Computed values

Compound, Space group, System, measured, Theory, Remark, Static k value
K4CaSnSe2Te2, Pm, on the lattice of K4SnPbSe2Te2, -, PBEsol, doubtful, 9.7
In2PbBr6, R3, -, -, PBEsol, -, 13.8
Al₃GaScAs₅, Imm2, -, -, r2SCAN, -, 11.6
HgCdBe₂S₄, I4̄, -, -, PBEsol, -, 11.2
ZnBeSe₂, Cm, -, -, r2SCAN, -, 8.6
Sc₂S₃ (scandium(III) sulfide), P2₁/m, -, -, r2SCAN+D3(BJ)-ATM, -, 15.9
TeSe3O12, P2, +4.5% shear strain between [001] and [010], -, r2SCAN, -, 12.9
Zn₂CdSe₃, Imm2, at 1 GPa, -, r2SCAN, -, 9.6
In2STe2, Cc, -, -, PBEsol, doubtful, 15.0
SnSrF₆, R3̄m, -, -, PBEsol+U, -, 17.9
BiInO3, Pna21, +2.4% biaxial strain in the (001) plane, "BiInO3 (Pnma): static permittivity 45 (film, impedance analyser)", PBEsol, -, 47.2
AlGa₃Zn₂O₈, R3̄m, -, -, r2SCAN, -, 10.1
Ca₅SrP₃At₃, Cm, at 3 GPa, -, PBEsol, -, 11.8
Sc₃Rb₃Te₄Se₂, C2/m, -, -, PBEsol, -, 16.2
Zn₆STe₅, C222, -, -, PBEsol, doubtful, 11.4
Be4Se3O, P-43m, -, -, r2SCAN, -, 9.9
RuTaAs, F4̄3m, -, -, PBEsol, doubtful, 31.1
In2AlGa3As6, P1, on the lattice of In2AlGa3P6, -, r2SCAN, -, 11.9
CaSr₂SbBr₃, P4/mmm, -, -, PBEsol, -, 16.1
calcium ferrite-type strontium indate, -, -1.2% uniaxial strain along [001], "unstrained SrIn2O4 (Pnma): static permittivity 12.3 (polycrystal, 96.5% dense, microwave dielectric measurement)", PBEsol, -, 14.6
TlYSe₂, P6₃/mmc, +2% biaxial strain in the (0001) plane, -, r2SCAN, -, 21.8
BeCsAs, C2/m, -, -, r2SCAN, -, 9.5
SrMg2Sb2O8, R-3, on the lattice of SrMg2P2O8, -, PBEsol, -, 20.3
SrLaPTe, R3m, -, -, r2SCAN, -, 17.4